First-principles data

[MS-PBEl] NiCuZnAl (P4mm), on the lattice of PdCuZnAl: N(E) within ~0.2 eV of EF = 0.357 states/eV per atom, average vF = 8.026 10⁵ m/s
[DFT-LDA] trigonal CuMgNaF6 (P312, No. 149): volume per atom = 11.5 Å³ per atom
[DFT-LDA] InAl3P3As (Amm2): computed band gap = 0.85 eV
[HSE06 hybrid DFT] monoclinic Pt3Co (C2/m, No. 12), biaxially strained by +2.4% in the (001) plane: net spin moment = 0.86 μB per atom; vs measured: unstrained Co0.25Pt0.75 (Pm-3m): saturation moment per atom 0.61 μB
[r2SCAN meta-GGA] monoclinic Ag2Au3 (C2/m, No. 12), biaxially strained by +2.4% in the (001) plane: cell parameter a = 9.860 Å, cell length b = 2.981 Å, cell length c = 7.093 Å, mass per unit volume = 15.18 g/cm3, ⟨dNN⟩ = 2.867 Å, shortest Ag nearest-neighbour distance = 2.882 Å
[GGA-PBEsol] orthorhombic ordered Ge0.25Si0.75 (Pmmn, No. 59): volume per atom = 20.8 Å³ per atom
[optPBE-vdW] Ag4Al (I4/m): computed band gap = 0.00 eV
[GGA-PBEsol] monoclinic Ni3Ru2 (C2/m, No. 12): volume per atom = 11.8 Å³ per atom
[BLYP] Hf2Ta2CN3 (P4mm): formation energy from the elements = -1.19 eV per atom
[GGA-PBEsol] hexagonal Al6Ga2Mn (P-62m, No. 189): volume per atom = 15.4 Å³ per atom
[HSE06 hybrid DFT] La2Ga2TeSe3 (Pm): average Se nearest-neighbor distance = 2.573 Å, average Te nearest-neighbor distance = 2.849 Å
[r2SCAN meta-GGA] tetragonal CuTaGeSi (P4/nmm, No. 129): phonon-limited in-plane resistivity ρab at 300 K = 44.66 micro-ohm cm, 300 K lattice-scattering resistivity along c = 98.56 micro-ohm cm, electron-phonon coupling constant λ = 0.250, mean free path of electrons at 300 K = 8.341 nm
[HSE06 hybrid DFT] tetragonal ordered Sn0.5Ge0.5O (P4mm, No. 99), biaxially strained by -4.5% in the (001) plane: computed band gap = 0.80 eV
[GGA-PBEsol] TaRh2Al (I4/mmm): elastic Debye temperature θD = 361.7 K
[HSE06 hybrid DFT] Ge2SnTe2S2 (Cm): N(E) within ~0.4 eV of EF = 0.259 states/eV per atom, ΔH_mix relative to Ge2SnTe4 (C2/m) and Ge2SnS4 (C2/m) = 44.21 meV atom⁻¹
[HSE12s+SOC] tetragonal Cu2LaAsP (I4mm, No. 107), cell parameters taken from LaRu2AsP: computed band gap = 0.00 eV
[DFT-LDA] cubic SnAgTi (F-43m, No. 216), cell parameters taken from ScAgSn: N(E) within ~0.2 eV of EF = 1.516 states/eV per atom, average vF = 1.643 10⁵ m/s, spin polarization ratio near the Fermi energy = 53.44 %, maximum local spin moment = 0.451 μ_B
[GGA-PBEsol] tetragonal Ru2CaGeAs (I4mm, No. 107), biaxially strained by +0.5% in the (100) plane: N(E) within ~0.2 eV of EF = 0.554 states/eV per atom, strain energy = 0.560 meV atom⁻¹, mean in-plane stress σ∥ (positive = tensile) = 1.003 GPa
[GFN1-xTB (tight binding)] InGa2AlP4 (C2/m): lowest ω_opt(Γ) (< 0 if imaginary) = 72.68 1/cm
[PET-MAD-S 1.6 (machine-learned potential)] tetragonal Ag2MgGeSe4 (I-4, No. 82), +1.6% [100] uniaxial strain: volume per atom = 25.9 Å³ per atom
[GGA-PBEsol] tetragonal MgNaAsO4 (I-4, No. 82): total (electronic + ionic) dielectric constant = 5.1
[r2SCAN+D3(BJ)] trigonal ordered SnS1.5Te0.5 (P-3m1, No. 164), biaxially strained by -0.5% in the (0001) plane: cell parameter a = 7.500 Å, cell length c = 6.293 Å, mass per unit volume = 4.996 g/cm3, ⟨dNN⟩ = 2.639 Å, shortest S nearest-neighbour distance = 2.595 Å, longest S–X distance (X = first-shell neighbor) = 2.596 Å
[DFT-LDA] tetragonal CuRh (P4/mmm, No. 123): N(E) within ~0.2 eV of EF = 1.660 states/eV per atom, average vF = 3.004 10⁵ m/s, maximum local spin moment = 0.000 μ_B, orientationally averaged unscreened plasma frequency = 7.035 eV, Drude ħω_p (ab-plane component) = 7.484 eV, Drude ħω_p (c-axis component) = 6.036 eV
[HSE06 hybrid DFT] hexagonal NaO (P-6m2, No. 187): mass per unit volume = 2.551 g/cm3, ⟨dNN⟩ = 1.957 Å, cell parameter a = 3.666 Å, cell length c = 4.362 Å, average of the 6 shortest interatomic distances from the Na site = 2.399 Å; vs measured: NaO (hexagonal, P-62m): density 2.6 g/cm³
[PET-OMat-S+D3(BJ) (machine-learned potential)] rhombohedral In2Mg3Se6 (R3, No. 146): B0 = 34 GPa
[HSE06 hybrid DFT] hexagonal PtNbSi (P63mc, No. 186): formation energy from the elements = -0.75 eV per atom
[MS2] SrRh2As2 (I4/mmm), +3.6% uniaxial strain along [001]: volume per atom = 19.9 Å³ per atom
[HSE06 hybrid DFT] orthorhombic PdNb5 (Cmmm, No. 65): volume per atom = 17.2 Å³ per atom
[GGA-PBEsol] tetragonal Zr2N2O (I4/mmm, No. 139): Voigt–Reuss–Hill shear modulus = 38.84 GPa, Hill-averaged Young's modulus = 107.6 GPa, single-crystal elastic constant C11 = 189.8 GPa, single-crystal elastic constant C12 = 131.4 GPa, single-crystal elastic constant C13 = 127.6 GPa
[GGA-PBEsol] tetragonal ScB3N4 (P-4m2, No. 115): formation energy from the elements = -0.95 eV per atom
[r2SCAN meta-GGA] trigonal Pt2MgSrSi2 (P-3m1, No. 164): volume per atom = 19.2 Å³ per atom
[GGA-PBEsol] hexagonal RhSrSb (P63/mmc, No. 194) (remark: without LO-TO splitting): ω_max(Γ) = 225 1/cm